First-principles data

Measurements on unstrained AlN (P63mc) find an electronic permittivity of 4.6. GGA-PBE gives wurtzite AlN (P63mc) (-1.5% uniaxial strain along [11-20]) a lowest optical phonon frequency at Γ (imaginary shown as negative) of 232.7 cm-1 and an orientationally averaged electronic relative permittivity ε_r,∞ of 4.531.
modified Tersoff (force field) gives 4H-Si (P63/mmc) (+3% biaxial strain in the (11-20) plane) an E_strained − E_unstrained of 20.79 meV per atom and a mean in-plane stress (negative in compression) of 4.629 GPa.
As measured, unstrained AlCo (Pm-3m) has a band gap of 0 eV (metallic, no gap). r2SCAN meta-GGA gives AlCo (Pm-3m, #221) (on the lattice of TiCo) a theoretical bandgap of 0.00 eV.
PET-OMat-S (machine-learned potential) predicts that WTeO6 (P2_1, #4) has a lowest optical phonon frequency at Γ (imaginary shown as negative) of 19.61 cm-1.
PBEsol+SOC predicts that ordered PtGe0.5Si0.5 (P4/mmm, #123) (at 8 GPa) has an electronic DOS in a window of about ±0.2 eV centered on the Fermi energy of 0.485 states/eV per atom and a mean Fermi speed of 6.302 10⁵ m/s.
GGA-PBEsol gives TiFe (Pm-3m, #221) (remark: doubtful) an electronic DOS in a window of about ±0.2 eV centered on the Fermi energy of 0.282 states/eV per atom and a mean Fermi speed of 4.226 10⁵ m/s.
GGA-PBE gives HfGeSi (Fdd2, #43) a D_calc of 9.059 g/cc, a mean distance to the closest neighbouring atom of 2.686 Å, an a-axis length of 5.154 Å, a b of 9.053 Å, a cell parameter along the c axis of 8.775 Å and a mean distance between the hafnium site and the 10 closest atoms of 2.861 Å.
WC gives FeAg (R-3m, #166) (+1.6% biaxial strain in the (10-10) plane, other dimensions held) a total magnetic moment per atom of 1.43 Bohr magnetons per atom.
GGA-PBEsol predicts that W2Si3C5 (I-4m2) (-3% biaxial strain in the (001) plane) has a mean in-plane stress (negative in compression) of -11.54 GPa.
rigid-ion Morse (force field) gives MgGeO3 (R32, #155) (-1.2% biaxial strain in the (0001) plane) an E_strained − E_unstrained of 3.647 meV per atom and a mean in-plane stress (negative in compression) of -5.078 GPa.
r2SCAN meta-GGA gives Hg5S3Te2 (I4/mmm) an electronic DOS in a window of about ±0.2 eV centered on the Fermi energy of 0.373 states/eV per atom.
PW91 gives MgTlGe (P6_3mc, #186) an electronic DOS in a window of about ±0.2 eV centered on the Fermi energy of 0.464 states/eV per atom.
r2SCAN meta-GGA predicts that TiMoSi2 (Pmm2, #25) (-0.75% biaxial strain in the (001) plane) has a mean atomic volume of 14.4 Å3/atom.
GGA-PBEsol gives a 2D form of ordered TiS1.5Se0.5 (on the lattice of Mo2S3Se) a mean distance to the closest neighbouring atom of 2.368 Å, a thickness between the outermost atoms of 3.261 Å and a mean distance between the titanium site and the 6 closest atoms of 2.420 Å.
DFT-LDA predicts that PbHgS2 (R-3m) (at 8 GPa) (remark: without LO-TO splitting) has a highest optical phonon frequency at Γ of 272 cm-1.
PBE+D3 predicts that Cs2LiSbCl6 (I4/mmm, #139) has a theoretical bandgap of 2.92 eV.
GGA-PBEsol predicts that BaSrHfSnO6 (P4_2/mmc, #131) (-1.5% biaxial strain in the (001) plane) (remark: doubtful) has a directional harmonic mean hole mass ⟨1/m_h*⟩⁻¹ of 1.099 m0.
PET-OMat-S (machine-learned potential) gives Ni3In2PBr (R3m, #160) (-1% biaxial strain in the (0001) plane) a mean atomic volume of 17.0 Å3/atom.
DFT-LDA gives ZnSnSeTe (P-6m2, #187) (remark: doubtful: the gap is so narrow that the bands may be crossed or inverted) a theoretical E_g (direct) of 0.385 eV.
In the lab, unstrained MoTe2 (P63/mmc) shows a volume of 24.96 Å³/atom (diffraction). rVV10 gives 2H-MoTe2 (P6_3/mmc, #194) (+2% biaxial strain in the (0001) plane) a mean atomic volume of 27.5 Å3/atom.
SevenNet-0 (machine-learned potential) gives MgTiO3 (C2/c, #15) a lowest optical phonon frequency at Γ (imaginary shown as negative) of 118.9 cm-1.
Experimentally, ZnTe (sphalerite, F-43m) has a band gap of 2.25 eV (at Γ). PBE+D3 gives ZnTe (P3m1, #156) a theoretical bandgap of 1.25 eV.
r2SCAN meta-GGA predicts that Mg5ZnSe6 (P4/mmm, #123) has a directional harmonic mean hole mass ⟨1/m_h*⟩⁻¹ of 0.510 m0, a G_VRH of 46.10 GPa, an E_Hill of 112.8 GPa, an elastic constant C11 of 131.1 GPa and an elastic constant C12 of 32.95 GPa.
HSE06@PBE predicts that BaSrZr2O6 (P4/mmm) has a theoretical E_g (direct) of 5.402 eV.
As measured, LaSn3 (Pm-3m) has a formation enthalpy of -0.6571 eV/atom. MACE-MPA-0 (machine-learned potential) gives L12 LaSn3 a formation enthalpy of -0.59 eV per atom.
GGA-PBE gives TiVSi2 (Pmmm, #47) (remark: doubtful) a mean Fermi speed of 3.653 10⁵ m/s.
In experiments on Li2O (Fm-3m), the optical gap is 6.6 eV (optical absorption). HSE06 hybrid DFT gives Li2O (Pn-3m, #224) a theoretical bandgap of 4.20 eV.
GGA-PBE predicts that GeHf2O6 (C222, #21) has a m_e* of 0.63 m0.
GLLB-SC predicts that HfZrS2Se2 (P3m1, #156) has a directional harmonic mean hole mass ⟨1/m_h*⟩⁻¹ of 0.396 m0.
TPSS predicts that Y2ScInN4 (Pmmm, #47) has a formation enthalpy of -1.31 eV per atom.
GGA-PBEsol gives ordered Sc0.5Ga0.5N (R-3m, #166) a lowest optical phonon frequency at Γ (imaginary shown as negative) of 134.1 cm-1.
In the lab, WN (P-6m2) shows a volume of 10.23 Å³/atom (diffraction). GGA-PBEsol predicts that WN (P6_3mc, #186) has a mean atomic volume of 11.6 Å3/atom.